DFT results

Cs₂HgF₄ (#139) by r²SCAN, of the electrons alone, at long wavelengths -> refraction index 1.599, n_max − n_min 0.025
Tl₂AgCuS₂ (#14) by r²SCAN, of the electrons alone, at long wavelengths -> refraction index 3.044, n_max − n_min 0.082
KNaTa2O6 (R3m) by r²SCAN, of the electrons alone, at long wavelengths -> refraction index 2.174, n_max − n_min 0.010
TaO(AsO4) (P4/n) by r²SCAN, of the electrons alone, at long wavelengths -> refraction index 2.004, n_max − n_min 0.028
Cs₂Sr₂W₃O₁₂ (#5) by r²SCAN, of the electrons alone, at long wavelengths -> refraction index 1.657, n_max − n_min 0.029
Cs₂Pb₂Si₄O₁₁ (#5) by r²SCAN, of the electrons alone, at long wavelengths -> refraction index 1.685, n_max − n_min 0.061
Ca2Nb2O7 (Pna21) by r²SCAN, of the electrons alone, at long wavelengths -> refraction index 2.216, n_max − n_min 0.017; vs experiment: Ca2Nb2O7 (P21): refractive index 2.17 (single crystal, greatest principal value)
ordered SrHf₀.₅Zr₀.₅O₃ (#87) by r²SCAN, of the electrons alone, at long wavelengths -> refraction index 2.041, n_max − n_min 0.027
Sr₂Ti₃O₈ (#12) by r²SCAN, of the electrons alone, at long wavelengths -> refraction index 2.086, n_max − n_min 0.299
Mg₂NbN₃ (#2) by r²SCAN, of the electrons alone, at long wavelengths -> refraction index 2.811, n_max − n_min 0.461
lutetium orthoborate (LuBO₃) (#12) by r²SCAN, of the electrons alone, at long wavelengths -> refraction index 1.740, n_max − n_min 0.085
Ruddlesden–Popper Sr₃Ti₂O₇ by r²SCAN, of the electrons alone, at long wavelengths -> refraction index 2.216, n_max − n_min 0.046
layered alpha-lithium aluminium oxide by r²SCAN, of the electrons alone, at long wavelengths -> refraction index 1.706, n_max − n_min 0.049; vs experiment: LiAlO2 (phase not stated): refractive index 1.6223 (at 589 nm, middle principal value)
monoclinic GaAlO3 (C2/m) by r²SCAN, of the electrons alone, at long wavelengths -> refraction index 1.827, n_max − n_min 0.046
thorium(IV) selenide (ThSe₂) (#62) by r²SCAN, of the electrons alone, at long wavelengths -> refraction index 3.129, n_max − n_min 0.021
potassium metastannate (K₂SnO₃) (#36) by r²SCAN, of the electrons alone, at long wavelengths -> refraction index 1.713, n_max − n_min 0.123
lithium tetrahydridoberyllate (Li₂BeH₄) (#227) by r²SCAN, of the electrons alone, at long wavelengths -> refraction index 1.920, n_max − n_min 0.000
nitrate of potash (KNO₃) (#15) by r²SCAN, of the electrons alone, at long wavelengths -> refraction index 1.438, n_max − n_min 0.168; vs experiment: KNO3 (Pnma): refractive index 1.335 (at 589 nm, lower of two listed indices); KNO3 (niter, Pnma): size of the birefringence 0.172 (single crystal, at 589 nm)
Y3O4Br (R-3m) by r²SCAN, of the electrons alone, at long wavelengths -> refraction index 1.991, n_max − n_min 0.047
w-BN (P63mc) by r²SCAN, of the electrons alone, at long wavelengths -> refraction index 2.112, n_max − n_min 0.037; vs experiment: BN (4-coordinated): refractive index 2.117 (at 589 nm); BN (hexagonal layered (hBN), P63/mmc): size of the birefringence 0.9 (single crystal, at 250 nm, optically negative, imaging spectroscopic ellipsometry)
NaPaO3 (Pnma) by r²SCAN, of the electrons alone, at long wavelengths -> refraction index 2.042, n_max − n_min 0.015
montroydite (mercury monoxide) (#62) by PBEsol, of the electrons alone -> refraction index 2.450, n_max − n_min 0.417; vs experiment: refractive index 2.5 (293 K), size of the birefringence 0.28 (montroydite, at 671 nm, greatest minus least index, Li light)
BaPb₂F₆ (#164) by r²SCAN, of the electrons alone, at long wavelengths -> refraction index 1.687, n_max − n_min 0.014
TlAgSe (#62) by r²SCAN, of the electrons alone, at long wavelengths -> refraction index 3.622, n_max − n_min 0.250